Simulation summary

| Compound | Space group | Case | Functional | Remark | Result | measured |
|---|---|---|---|---|---|---|
| TiSi₂O₆ | C2 | +1% biaxial strain parallel to (100) | HSE | - | calculated band gap E_g 6.01 eV | - |
| ScInGa₂O₆ | R3 | -0.75% biaxial strain parallel to (0001) | GGA-PBEsol | - | electron effective mass m* 0.29 m₀ | - |
| Al₄NPAs₂ | Cm | -1.5% biaxial strain parallel to (001) | GGA-PBEsol | - | mean atomic volume 18.2 A^3/atom | - |
| hafnium tetrafluoride (HfF₄) | P2/c | - | HSEsol | - | calculated band gap E_g 8.47 eV | - |
| IrCoGeSi | P2₁ | +2% strain along [001], no Poisson relaxation | GGA-PBEsol | doubtful: the average over energy may be far from the value at the Fermi level itself, and can even change the other way | density of states N(E) averaged over approximately E_F ± 0.2 eV 0.341 states/eV per atom | - |
| Ge | P43212 | - | LDA | - | C33 95.94 GPa; C44 55.88 GPa; ν_VRH 0.181; theoretical Vickers hardness (H_v, empirical model) 7.994 GPa; polycrystalline longitudinal sound velocity 4.718 km s⁻¹; transverse acoustic velocity v_T in polycrystalline form 2.945 km s⁻¹ | Ge (Fd-3m): Poisson's ratio 0.207 (isotropic average of measured elastic constants), longitudinal speed of sound 5400 m/s; Ge (cubic, Fd-3m): transverse speed of sound 3.2 km/s; Ge (diamond, Fd-3m): Knoop hardness 800 kgf/mm², or 7.85 GPa (298 K) |
| Cs₂MoNaF₆ | Fm-3m | - | GGA-PBE | - | magnetic moment per atom 0.30 μB per atom | - |
| PbRu2HfO6 | P4/mmm | - | BLYP | doubtful: it includes the strain energy of another functional's geometry | formation energy -1.24 eV/atom | - |